Computed values

Pt3PdGeSi3 [Pm] (-1.5% biaxial strain parallel to (100)) was studied in SevenNet-0 (machine-learned potential), where its volume equals 15.6 Å³/atom. KZnLaH6 [P3m1] was studied in DFT (PBEsol), where its volume equals 10.8 Å³/atom. RhCo [Imma] was studied in SevenNet-l3i5 (machine-learned potential), where its volume equals 12.5 Å³/atom. MgSnO2 [P4mm] was studied in DFT-LDA, where its volume equals 15.2 Å³/atom. Within DFT (PBE), G-phase Hf6Co16Si7 is found to have a volume of 12.5 Å³/atom. Within GFN1-xTB (tight binding), C3Si [P3m1] is found to have a volume of 8.3 Å³/atom. Al8P3As5 [Pm] (-1.2% axial strain in the [001] direction) was studied in GFN1-xTB (tight binding), where its volume equals 21.4 Å³/atom. Within SevenNet-l3i5 (machine-learned potential), TiTa2NbCo8 [P3m1] is found to have a volume of 12.6 Å³/atom. Within PET-MAD-S 1.6 (machine-learned potential), HfSnSe4 [P4/mmm] (at 2 GPa) is found to have a volume of 24.0 Å³/atom. PdNiAg2 [Pmmm] (+0.8% biaxial strain parallel to (010)) was studied in DFT (PBEsol), where its volume equals 14.7 Å³/atom. FeNiB [Ima2] (+1.2% biaxial strain parallel to (001)) was studied in DFT (PBEsol), where its volume equals 8.7 Å³/atom. Within DFT (r2SCAN), Pb8S7Se [P2/m] (-1.5% biaxial strain in the (001) plane) is found to have a volume of 26.6 Å³/atom. NbW2Mo [P2/m] (+1% biaxial strain parallel to (001)) was studied in DFT (r2SCAN), where its volume equals 16.5 Å³/atom. Within DFT (PBE), Sm10FeCd3 [P63/mmc] is found to have a volume of 29.5 Å³/atom. WS2 [P63/mmc] (-2.4% biaxial strain parallel to (0001)) was studied in DFT-LDA, where its volume equals 16.5 Å³/atom. In the lab, unstrained WS2 (P63/mmc) shows a volume of 17.68 Å³/atom (diffraction). Within DFT (PBEsol), TaVSe5 [I4mm] (at 1.5 GPa) is found to have a volume of 35.0 Å³/atom.